First-principles data

Crystal	Symmetry	System	Theory	Remark	Electron affinity [eV]	measured
rutile tin(IV) oxide (100)	P42/mnm	4.8 Å thick film	HSE06@PBE	-	6.1	SnO2 (rutile, P42/mnm): electron affinity 4.5 eV (approximate, from conduction band minimum versus vacuum)
tiemannite (mercury(II) selenide)	-	(110) surface plane, 13.0 Å thick film	LDA	-	5.2	-
orthorhombic Ga3As2Sb (010)	Imm2	6.3 Å thick film	AM05	-	4.4	-
wurtzite indium mononitride (11-20)	-	5.4 Å thick film	PBE	-	4.8	InN (P63mc): electron affinity 5.8 eV (approximate value)
tetragonal SnCO4 (100)	I-4	9.7 Å thick film	r²SCAN	-	6.2	-
monoclinic gallium monotelluride	C2/m	freestanding sheet, 2 layers thick	HSE06@PBE	-	3.7	-
Zn2SSe	P63mc	(10-10) surface, 3.4 Å film	PBEsol	-	3.6	-
trigonal GeSi2C2Sn (11-20)	P3m1	7.0 Å thick film	PBE+D3(BJ)	-	4.3	-
tetragonal MgPb3O4	I4mm	freestanding sheet, 1L nanosheet	rev-vdW-DF2	doubtful	2.1	-
rhombohedral indium(II) selenide	R3m	freestanding sheet, 1L nanosheet	PBE0@PBE	-	3.8	InSe (layered, R3m): electron affinity 4.45 eV (few layers)
HfZrS4	C2/m	sheet, 2 layers	LDA	-	5.5	-
indium monoantimonide-I (110)	-	9.4 Å thick film	PBE	-	3.9	electron affinity 4.59 eV (single crystal, (110) face, photoelectric threshold minus gap)
rhombohedral AgBiPCl	R3m	freestanding sheet, 1L nanosheet	r2SCAN+D4	doubtful	3.5	-
orthorhombic CsCNS (100)	Pnma	4.0 Å thick film	rev-vdW-DF2	-	1.8	-
trigonal CdHgZnTe3 (11-20)	P3m1	9.0 Å thick film	HSEsol	-	3.8	-
monoclinic In4Se3S	C2/m	freestanding sheet, 1L nanosheet	r²SCAN	doubtful	4.3	-
wurtzite CdTe	P63mc	(11-20) surface, 9.4 Å film	PBE	-	3.9	CdTe (F-43m): electron affinity 4.28 eV
NaInTe2	I4/mcm	(101) surface, 5.4 Å film	PBE0@PBE	-	2.5	-
chalcopyrite AgGaSe2	I-42d	(110) surface, 6.3 Å film	PBEsol+D3	-	4.2	-
NiNbO4	P2/c	(001) surface, 5.0 Å film	optB88-vdW	-	6.5	-
SnS2	Fd-3m	(001) surface, 7.8 Å film	HSE06@PBE	-	4.7	SnS2 (2H polytype, hexagonal layered, P-3m1): electron affinity 4.16 eV (single crystal, (001) face, 300 K, IPES and XPS secondary electron cut-off)
ilmenite-type MnNiO3	R-3	(0001) surface, 4.6 Å film	PBE	not the ground state; doubtful	5.2	-
H-lanthanum orthoborate (010)	-	10.3 Å thick film	PBE	-	2.5	-
molybdite (molybdic anhydride)	-	freestanding sheet, 2 layers thick	rev-vdW-DF2	-	7.0	MoO3 (Pnma): electron affinity 6.4 eV